Simulation summary

HSE06 gives BaSr3Ti4O12 (P4/mmm) a crystallographic density Dx of 5.42 g/cm^3 and a formation energy with respect to competing phases of 4 meV per atom.

r2SCAN gives OsScSi (Pnma) (spin-unpolarized) a crystallographic density Dx of 9.08 g/cm^3, a cohesive energy Ec of 6.43 eV/atom and a Fermi-level density of states of 0.845 per eV per atom.

r²SCAN+rVV10 gives GaTa4Te4Se4 (F-43m) a mean atomic volume of 25 Å³ per atom. As measured, it has a volume of 24.51 Å³/atom (295 K, diffraction).

HSE06 predicts that KCu3Te3 (R-3) has a calculated electronic band gap of 0.0 eV.

rev-vdW-DF2 gives GeSbTe (C2/m) a mean atomic volume of 30 Å³ per atom.

r2SCAN gives Mn3Pt12Ga (P4/mmm) a largest site-resolved magnetic moment of 4.08 Bohr magnetons, a magnetization of 0.68 T, a magnitude of the spin polarization at the Fermi level of 19 % and an energy of the lowest non-ferromagnetic order relative to the ferromagnetic state of 8 meV per magnetic atom.

DD-r²SCANH with spin-orbit coupling predicts that Sn₂Ga₂S₅ (Pna2₁) has a bandgap difference (lowest direct − fundamental, DD-r2SCANH) of 0.09 eV.

HSE06, on the structure from r²SCAN+U, of the electrons alone, at long wavelengths gives Cu2NiTeO6 (I212121) an index of refraction calculated with HSE06 of 2.081 and a birefringence Δn calculated with HSE06 of 0.012.